Computed values

DFT (r2SCAN) run on AgF4Li (11-1) (space group C2/m) finished: ionization potential = 8.92 eV
hybrid DFT (HSE06) run on aluminium orthoborate (space group C2/c) finished: calculated least direct gap = 8.83 eV
hybrid DFT (HSE06) run on ordered Mg0.25Zn0.75O (space group I-42m) finished: calculated band gap = 3.08 eV [expt.: Mg0.25Zn0.75O (alloy, P63mc): band gap = 3.83 eV (film, optical absorption)]
r²SCAN+U+rVV10 run on CrF7W (space group C2221) finished: formation energy = -2.79 eV/atom
DFT (r2SCAN) run on Co2CuInNiTi2Zn (space group P4/nmm) finished: bulk modulus = 151 GPa
DFT (r2SCAN) run on ordered ScSn0.5Ge0.5 (space group C2/m) finished: density = 5.25 g/cm³, energy above competing phases = 59 meV/atom, cohesive energy = 4.54 eV/atom, states at Fermi level = 0.39 per eV per atom
r²SCAN+DMFT at 600 K with a fixed double counting, paramagnetic run on CGaMn2 (space group R-3m), double counting: fixed, bands: r2scan, kelvin: 600 finished: paramagnet's gap by DMFT = 0.0 eV, paramagnet's largest lasting local moment along one axis by DMFT = 1.50 μB, largest instantaneous local moment along one axis by DMFT = 2.37 μB
DFT (r2SCAN) run on Ba5C2CuO2 (space group Pm) finished: formation energy = -1.11 eV/atom